Measurements on Ca(IO3)2 (P21/c) find a formation enthalpy of -239.6 kcal/mol (298 K). BEEF-vdW gives monoclinic Ca(IO₃)₂ (calcium iodate) [P2₁, #4] a formation energy per atom of -1.07 eV/atom.
PBEsol gives rhombohedral Li7 Si2 [R3̄m, #166] a formation energy per atom of -0.20 eV/atom.
r2SCAN gives KNi2Te2 [I4/mmm] a formation energy per atom of -0.47 eV/atom.
r2SCAN predicts that triclinic I2 Na1 O4 Sb3 [P1, #1] has a formation energy per atom of -1.24 eV/atom.
r2SCAN+D4 predicts that monoclinic Ac1 As1 Te1 [P2₁/m, #11] has a formation energy per atom of -1.49 eV/atom.
r2SCAN gives Pb2BiVO6 [Cmc21] a formation energy per atom of -1.81 eV/atom.
r2SCAN predicts that orthorhombic F4 Mg1 Ni1 [Cmmm, #65] has a formation energy per atom of -3.04 eV/atom.
r2SCAN gives hexagonal Al3 Be2 Pd1 Th3 [P6̄2m, #189] a formation energy per atom of -0.42 eV/atom.
r2SCAN predicts that ScRhBi [F-43m] has a formation energy per atom of -0.79 eV/atom.
r2SCAN predicts that cubic Cu4 Se4 Ti1 [P4̄3m, #215] has a formation energy per atom of -0.58 eV/atom.
HSE06 gives monoclinic Hf2 Li10 Mo1 N8 [P2₁/m, #11] a formation energy per atom of -0.95 eV/atom.
r2SCAN+rVV10 gives monoclinic Cu2 La1 S4 Tl3 [C2/m, #12] a formation energy per atom of -0.86 eV/atom.
r2SCAN predicts that DyBiO3 [R3c] has a formation energy per atom of -2.55 eV/atom.
r2SCAN+rVV10 predicts that trigonal B2 F9 P1 [P3m1, #156] has a formation energy per atom of -2.80 eV/atom.
r2SCAN predicts that hexagonal Fe1 Hf6 In2 [P6̄2m, #189] has a formation energy per atom of -0.19 eV/atom.
r2SCAN predicts that K3Ag2Au2Se2 [P-3m1] has a formation energy per atom of -0.63 eV/atom.
r2SCAN gives trigonal As1 Na6 Sn1 [P321, #150] a formation energy per atom of -0.35 eV/atom.
In experiments on LiAlH4 (P21/c), the formation enthalpy is -116.3 kJ/mol, or -0.2009 eV/atom (298.15 K). r2SCAN predicts that orthorhombic LiAlH₄ (LAH) [Cmmm, #65] has a formation energy per atom of -0.22 eV/atom.
PBEsol gives tetragonal Au3 Li1 [I4/mmm, #139] a formation energy per atom of -0.35 eV/atom.
HSE06 predicts that SrGa2Sn4 [Cm] has a formation energy per atom of -0.25 eV/atom.
r2SCAN gives monoclinic Cl4 Li2 Pd1 [C2/m, #12] a formation energy per atom of -1.44 eV/atom.
r2SCAN+rVV10 gives trigonal Ca1 In5 N2 [P3̄m1, #164] a formation energy per atom of -0.37 eV/atom.
Experimentally, NaSe (P63/mmc) has a formation enthalpy of -193.9 kJ/mol (reaction calorimetry in liquid ammonia). r2SCAN+rVV10 gives hexagonal NaSe (disodium diselenide) [P6₃/mmc, #194] a formation energy per atom of -1.00 eV/atom.
r2SCAN gives tetragonal Hg1 Li2 Na6 [P4mm, #99] a formation energy per atom of -0.08 eV/atom.
PBEsol predicts that rhombohedral K2 O4 Pd3 [R3̄m, #166] has a formation energy per atom of -0.80 eV/atom.
r2SCAN predicts that tetragonal Ba1 O5 Sr2 Ti1 [P4/mmm, #123] has a formation energy per atom of -3.20 eV/atom.
r2SCAN predicts that trigonal H1 N2 Ti3 [P3̄m1, #164] has a formation energy per atom of -1.47 eV/atom.
r2SCAN gives CaIr2Al [R-3m] a formation energy per atom of -0.72 eV/atom.
As measured, MnTe (NiAs type, P63/mmc) has a formation enthalpy of -111.3 kJ/mol. r2SCAN+rVV10 gives MnTe [P63/mmc] a formation energy per atom of -0.53 eV/atom.
r2SCAN predicts that orthorhombic Al2 Be1 Si1 Th2 [Imm2, #44] has a formation energy per atom of -0.55 eV/atom.
r2SCAN gives Zr3AsSe3 [Pm-3m] a formation energy per atom of -1.41 eV/atom.
Measurements on ThO2 (Fm-3m) find a formation enthalpy of -1227 kJ/mol (298 K). HSE06 predicts that fluorite thorium oxide has a formation energy per atom of -4.03 eV/atom.